Simulation summary

Task: estimate the PET-MAD-S 1.6 (machine-learned potential) result for Hf2GaBi3 in P-4m2.
Answer: mean atomic volume 24.2 Å³/atom

Q: What does DFT (PBEsol) give for LaCd2 in P6/mmm?
A: The formation energy from the elements is -0.38 eV per atom.

Task: estimate the Stillinger-Weber (force field) result for Cd4SeS2Te in Cm.
Answer: Debye temperature ΘD from the average sound velocity 262.5 K

Task: estimate the GW (G0W0 from HSE06) result for rock-salt cadmium(II) sulfide in Fm-3m (under biaxial strain of +1% in the (001) plane).
Answer: calculated Eg^dir 2.810 eV
Experiment gives unstrained CdS (P63mc) a band gap of 2.4 eV (295 K).

Task: estimate the DFT (PBEsol) result for LuBiO4 in C2/c (remark: without LO-TO splitting).
Answer: ω_max(Γ) 619 cm^-1

Task: estimate the PET-OMat-S (machine-learned potential) result for Pt2Fe7 in P-31m.
Answer: wavenumber of the lowest-lying optical phonon at the Brillouin zone centre (negative if imaginary) 30.82 cm^-1

Q: What does r2SCAN meta-GGA give for Cs2NaInBr2Cl4 in I4/mmm?
A: The total (electronic + ionic) dielectric constant is 8.0.

Task: estimate the DFT (PBEsol) result for Nb2Pd in P4/nmm (2 GPa).
Answer: electronic DOS in a window of about ±0.2 eV centered on the Fermi energy 0.816 states/eV per atom

Q: What does r2SCAN meta-GGA give for Be3Zn2Se5 in R3m?
A: The wavenumber of the lowest-lying optical phonon at the Brillouin zone centre (negative if imaginary) is 45.70 cm^-1, the average high-frequency dielectric constant is 5.878, the n∞ (orientational average) is 2.424 and the double refraction (ne − no) is 0.017.

Q: What does MACE-MPA-0 (machine-learned potential) give for Sc3Te2Se in P-3m1 (-4.5% uniaxial strain along [0001])?
A: The strain energy per atom is 8.140 meV/atom and the uniaxial stress (tension positive) is -2.385 GPa.

Q: What does r2SCAN meta-GGA give for Mn2CoAl in F-43m (+4.5% [110]/[001] shear strain)?
A: The wavenumber of the lowest-lying optical phonon at the Brillouin zone centre (negative if imaginary) is 147.3 cm^-1.

Task: estimate the PET-OMAD-S (machine-learned potential) result for InGa3PSb3 in P3m1 ([1-100] axis strained by -3%, remaining dimensions unchanged).
Answer: wavenumber of the lowest-lying optical phonon at the Brillouin zone centre (negative if imaginary) 26.40 cm^-1

Task: estimate the SCAN+rVV10 result for Be2Si2Bi3Sb in C2.
Answer: formation energy from the elements 0.27 eV per atom

Task: estimate the HSE12s result for SrZrCo2 in P4/mmm (at the lattice parameters of CaZrCo2).
Answer: net magnetic moment μ 0.57 μB/atom

Task: estimate the MACE-MPA-0 (machine-learned potential) result for SrLaPt2Ga2 in P-3m1.
Answer: mean atomic volume 23.9 Å³/atom

Q: What does optB88-vdW give for zinc orthogermanate in Cmmm (at the lattice parameters of Zn2SnO4) (remark: doubtful: the gap is so narrow that the bands may be crossed or inverted)?
A: The calculated E_gap is 0.13 eV.
Experiment gives unstrained Zn2GeO4 (willemite, R-3) a band gap of 4.6 eV.

Task: estimate the SevenNet-0 (machine-learned potential) result for TiNbCu6 in P4/mmm (remark: without LO-TO splitting).
Answer: ω_max(Γ) 215 cm^-1

Task: estimate the r2SCAN meta-GGA result for BaAl3Si in I4mm (remark: doubtful: two programs disagree under PBEsol).
Answer: average nearest-neighbour interatomic distance 2.807 Å

Q: What does HSE06 hybrid DFT give for ZnInF6 in R-3 (+5.4% shear strain between [0001] and [1-100])?
A: The calculated E_gap is 0.00 eV.

Task: estimate the WC result for Rb2GeF2Cl4 in C2/m (remark: doubtful).
Answer: mh* (harmonic average over directions) 1.819 m_e

Task: estimate the PET-OMat-S (machine-learned potential) result for MnAlSn in Pnma (remark: without LO-TO splitting).
Answer: ω_max(Γ) 349 cm^-1

Q: What does r2SCAN+D3(BJ) give for 3R-MoSe2 in R3m (+0.75% uniaxial strain along [11-20]) (remark: without LO-TO splitting)?
A: The ω_max(Γ) is 353 cm^-1.
In experiments on MoSe2 (bilayer, P63/mmc), the highest zone-centre phonon is 354 cm⁻¹ (few layers, 2 layers, 4 K, near-resonant Raman).

Q: What does vdW-DF-cx give for Pt4Cu3 in R3 (remark: doubtful: it includes the strain energy of another functional's geometry)?
A: The formation energy from the elements is -0.11 eV per atom.

Q: What does AK13 give for PbMg3SeTe3 in P3m1?
A: The electron effective mass is 1.06 m_e.